DFT results

Formula	Symmetry	Case	Method	Mean atomic volume [Å^3/atom]	experiment
trigonal ZrHfCN	#156	-	MACE-MPA-0 (machine-learned potential)	12.4	-
half-Heusler NiTiGe	#216	-	PBE	15.1	-
cubic TaTl3O4	#217	-	r2SCAN+rVV10	19.7	-
hcp Cd	-	-	PET-OMat-S (machine-learned potential)	22.7	volume 21.59 Å³/atom (diffraction)
tetragonal Ni2CaP2	#139	-	MACE-MPA-0 (machine-learned potential)	14.3	-
hexagonal Ru5Ir	#187	-	LDA	13.3	-
TaTiAl6	Cmmm	-	PET-OMAD-S (machine-learned potential)	15.6	-
MgCd	Pmma	-	LDA	19.4	volume 21.31 Å³/atom (diffraction)
TaNbC2	P-3m1	-	r2SCAN	11.8	-
C15 HfZn2	Fd-3m	-0.8% biaxial strain in the (001) plane	revPBE	16.7	unstrained HfZn2 (Fd-3m): volume 16.34 Å³/atom (diffraction)
rock-salt PbTe	Fm-3m	+0.75% biaxial strain in the (001) plane	PBE	35.7	unstrained PbTe (Fm-3m): volume 33.73 Å³/atom (diffraction)
cubic LuBr2	#225	-	AM05	26.3	-
B2 IrAl	Pm-3m	-1% biaxial strain in the (001) plane	r2SCAN	13.3	-
tetragonal MoRuTi2	#123	-	PBE	15.3	-
orthorhombic Mo2TiNb	#65	-	PET-OMat-S (machine-learned potential)	16.5	-
FeB-type TiSi	Pnma	-	SevenNet-0 (machine-learned potential)	14.9	-
rock-salt TiC	Fm-3m	-	r2SCAN	10.1	volume 10.13 Å³/atom (diffraction)
gahnite (Al2ZnO4)	-	under 3 GPa pressure	rigid-ion Morse (force field)	9.2	Al2ZnO4 (Fd-3m) at ambient pressure: volume 9.46 Å³/atom (diffraction)
rock-salt TaC	Fm-3m	-0.8% biaxial strain in the (001) plane	MACE-MPA-0 (machine-learned potential)	11.0	unstrained TaC (Fm-3m): volume 11.04 Å³/atom (diffraction)
tetragonal SnGeSi4	#119	(001)-plane biaxial strain: +3%	PET-OMAD-S (machine-learned potential)	23.1	-
tetragonal Al2RhTi	#123	-	PBE	15.0	-
rhombohedral NaNSiO	#160	-	r2SCAN	16.3	-
B19 PtMo	-	(010)-plane biaxial strain: +1.5%	r2SCAN	15.5	-
hexagonal MoTiN2	#194	-	RPBE	10.1	-
delafossite InAgO2	-	-	PBEsol	14.6	volume 14.63 Å³/atom (diffraction)
HfWAlC	P-6m2	-	r2SCAN	14.6	-
face-centered cubic Pd	-	-	PBE	15.5	volume 14.71 Å³/atom (diffraction)
TiNbCN	I41md	-	LDA	10.2	-
rhombohedral BaCO3	#160	ε_[0001] = +1.5%, uniaxial	PBE	15.8	unstrained BaCO3 (Pnma): volume 15.23 Å³/atom (298 K, diffraction)
BN	Fmm2	+1% biaxial strain in the (010) plane	vdW-DF-cx	8.9	unstrained BN (F-43m): volume 5.91 Å³/atom (diffraction)
Ga2AlN3	P3m1	-	PBE+SOC	11.4	-
hcp Y	-	(11-20)-plane biaxial strain: -0.75%	r2SCAN	33.1	unstrained Y (P63/mmc): volume 33.79 Å³/atom (diffraction)